Bi1 F1 O1 [R3̄m] by r²SCAN0 → calculated direct band gap 5.630 eV; vs measured: Bi1 F1 O1 (P4/nmm): band gap 3.64 eV (optical gap)
magnesium zinc oxide (Mg₅ZnO₆) [P3̄m1], +2.25% biaxial strain in the (0001) plane by LDA → calculated direct band gap 3.364 eV
Ca2 Li1 N1 Se1 [P4/mmm] by HSE06 → calculated direct band gap 1.872 eV
Cu1 Na2 S4 Sb1 [I4̄2m] by evGW0@r²SCAN → calculated direct band gap 1.715 eV
cadmium aluminum bismuth sulfide (CdAlBiS) [R3m] by HSE06 → calculated direct band gap 0.217 eV
Cs2KBr3 [P-3m1] by GW (G₀W₀@HSE06) → calculated direct band gap 7.111 eV
cadmium tin oxide (CdSnO₃) [Cmcm] by HISS → calculated direct band gap 3.748 eV, hole effective mass (harmonic mean over directions) 2.899 m₀; vs measured: CdSnO3 (Pnma): optical gap 3.0 eV (at an unstated temperature)
Ba1 F1 Ge1 Sc1 [P4/nmm], +2% biaxial strain in the (110) plane by PBEsol → calculated direct band gap 0.551 eV
mercury zinc telluride (HgZn₂Te₃) [C222₁] by HSE06 → calculated direct band gap 1.347 eV
beryllium mercury sulfide (BeHg₃S₄) [I4̄2m], +1% biaxial strain in the (001) plane by WC → calculated direct band gap 0.370 eV
Ba1 O6 S1 Se1 [R3] by MGGAC → calculated direct band gap 5.073 eV
Hg1 Li2 Se1 Sn1 Te3 [Cm], +2.4% uniaxial strain along [010] by DD-r²SCANH → calculated direct band gap 1.317 eV